{"formula": "CuF2", "sg": "Cmmm", "xc": "r2SCAN+U", "volume [Å³ per atom]": 11.8, "experiment": "CuF2 (P21/c): volume 11.45 Å³/atom (diffraction)"}
{"formula": "lutetium yttrium oxide Lu7YO12", "sg": "I212121, #24", "xc": "r²SCAN", "mean Bader basin volume (Lu) [Å³]": 12.3, "mean Bader basin volume (Y) [Å³]": 12.7, "mean Bader basin volume (O) [Å³]": 15.1}
{"formula": "C10H14CrN2NaO8", "sg": "C2/c, #15", "xc": "r2SCAN+rVV10", "formation energy [eV per atom]": -0.69}
{"formula": "intermetallic Fe4Zn", "sg": "Fmmm, #69", "xc": "r²SCAN", "permittivity at 633 nm (ε1)": -5.6, "permittivity at 633 nm (ε2)": 17}
{"formula": "intermetallic ErPtBi", "sg": "F-43m, #216", "xc": "r²SCAN", "states at the Fermi level [per eV per atom]": 0.018}
{"formula": "cesium chromium hydride Cs2CrH5", "sg": "P4/mmm, #123", "xc": "r2SCAN shifted to the HSE06 gap", "onset of direct absorption at 1 per μm [eV]": 3.92, "theoretical onset above band gap [eV]": 0.37, "onset of direct absorption at 10 per μm [eV]": 4.95, "direct absorption at 589 nm [per μm]": 0.00, "efficiency of an ideal solar cell 0.5 μm thick by direct absorption [%]": 0.1}
{"formula": "lanthanum rhodium gallium germanide LaRhGa4Ge2", "sg": "P4/mmm, #123", "xc": "r²SCAN", "electrons per atom (filled shells, Ga 4s)": 1.1, "band centre from the Fermi level (filled shells, Ga 4s) [eV]": -6.63, "electrons per atom (filled shells, Ga 4p)": 1.9, "band centre from the Fermi level (filled shells, Ga 4p) [eV]": -3.95, "electrons per atom (filled shells, Ge 4s)": 1.3, "band centre from the Fermi level (filled shells, Ge 4s) [eV]": -9.08}
{"formula": "intermetallic VWFe", "sg": "P4/nmm, #129", "xc": "r²SCAN", "mean Bader basin volume (V) [Å³]": 10.5, "mean Bader basin volume (W) [Å³]": 17.1, "mean Bader basin volume (Fe) [Å³]": 13.7}